Calculated properties

crystal, symmetry, method, result, experimental value
gold (Au), "Fm3̄m, No. 225", DFT-LDA, density of states within about 0.2 eV of the Fermi level 0.280 states/eV per atom; mean Fermi velocity 13.46 10⁵ m/s; shear modulus (Hill average) 25.57 GPa; Young's modulus (Hill average) 73.53 GPa; elastic constant C11 215.4 GPa; elastic constant C12 187.4 GPa, "shear modulus 27.5 GPa, Young's modulus 79 GPa (annealed), C11 192.9 GPa (fcc, single crystal, 298 K, adiabatic), C12 163 GPa (single crystal, 300 K)"
AgInSn₂ intermetallic, "P3̄m1, No. 164", rev-vdW-DF2, density of states within about 0.2 eV of the Fermi level 0.396 states/eV per atom; mean Fermi velocity 8.947 10⁵ m/s, -